DFT results

Calculations on YbP2O4Cl [Pmmm] with r2SCAN yield a computed electronic band gap of 0.0 eV. Calculations on silver hafnium oxide (Ag2Hf3O7) [P63] with HSE06 yield a computed electronic band gap of 3.7 eV. Calculations on lead oxide (PbO) [R3] with HSE06 yield a computed electronic band gap of 3.0 eV. As measured, PbO (tetragonal alpha-PbO, P4/nmm) has a band gap of 1.9 eV (optical measurement). Calculations on calcium lanthanum zirconium oxide (CaLa2ZrO6) [R3] with HSE06 yield a computed electronic band gap of 6.0 eV.